{"formula": "trigonal ordered HgS₀.₅Se₀.₅", "sg": "#156", "xc": "r²SCAN", "remark": "without LO-TO splitting", "highest phonon wavenumber at q = 0 (without LO–TO splitting) [cm-1]": 239}
{"formula": "orthorhombic ordered Si₀.₅Ge₀.₅", "sg": "#44", "case": "+0.5% (010) biaxial strain", "xc": "PBEsol", "maximum first-shell Si–neighbour separation r_max [Å]": 2.408, "strain perpendicular to the (010) plane [%]": -0.232}
{"formula": "MgPb2TeO6", "sg": "Fm-3m", "xc": "LDA", "calculated minimum direct band gap [eV]": 1.833}
{"formula": "HfTi3O8", "sg": "P-4m2", "xc": "PBE", "formation energy [eV atom⁻¹]": -3.00}
{"formula": "tetragonal ZrCoSi₂", "sg": "#123", "xc": "PET-OMat-S (machine-learned potential)", "formation energy [eV atom⁻¹]": -0.39}
{"formula": "NbWS2Se2", "case": "sheet, -1.5% biaxial strain in its plane", "xc": "PBEsol", "N(E) within ~0.2 eV of EF [states/eV per atom]": 0.594, "energy difference ΔE with respect to the unstrained lattice [meV/atom]": 7.183, "average in-plane stress σ2D (+ tensile, − compressive) [N/m]": -2.346}
{"formula": "ζ-FeZn₁₃", "case": "+2% (001) biaxial strain", "xc": "PBE", "V/N [A^3/atom]": 14.9, "measured": "unstrained FeZn13 (C2/m): volume = 14.66 Å³/atom (293 K, diffraction)"}
{"formula": "monoclinic LiCo₂O₄", "sg": "#10", "xc": "PBE", "net magnetic moment μ [μB per atom]": 0.14}
{"formula": "tetragonal PtPdSi", "sg": "#119", "xc": "PBEsol", "V/N [A^3/atom]": 15.2}
{"formula": "trigonal Al₃NPAs", "sg": "#156", "case": "+1.5% uniaxial deformation along [0001], cell otherwise fixed", "xc": "PBE+D3", "energy difference ΔE with respect to the unstrained lattice [meV/atom]": 2.432, "uniaxial stress σ (positive in tension) [GPa]": 3.124}
{"formula": "hexagonal Pd₆Ge₂Si", "sg": "#174", "case": "-1.2% (0001) biaxial strain", "xc": "PET-MAD-S 1.6 (machine-learned potential)", "V/N [A^3/atom]": 14.8}
{"formula": "rhombohedral InBPAs", "sg": "#160", "xc": "LDA", "V/N [A^3/atom]": 18.8}
{"formula": "tetragonal La₂NiSiO₆", "sg": "#123", "xc": "optB88-vdW", "remark": "not the ground state", "N(E) within ~0.2 eV of EF [states/eV per atom]": 0.158, "electron spin polarization in an energy window around EF [%]": -56.56, "largest local spin magnetic moment μ_spin [μ_B]": 0.428}
{"formula": "cubic AgS", "sg": "#216", "xc": "PBE", "D_calc [g cm⁻³]": 5.033, "mean NN distance [Å]": 2.466, "unit-cell parameter a [Å]": 5.694, "average of the 4 shortest interatomic distances from the S site [Å]": 2.466}
{"formula": "Ge2Sb2S2Te3", "sg": "Cm", "case": "at 4 GPa", "xc": "PBE0@PBE", "remark": "doubtful: the step to a band edge, which was taken from another method's bands, may not hold here", "calculated minimum direct band gap [eV]": 1.068}
{"formula": "rhombohedral Ba₂CuO₂Cl", "sg": "#166", "case": "+2% (0001) biaxial strain", "xc": "PBE", "calculated minimum direct band gap [eV]": 2.260}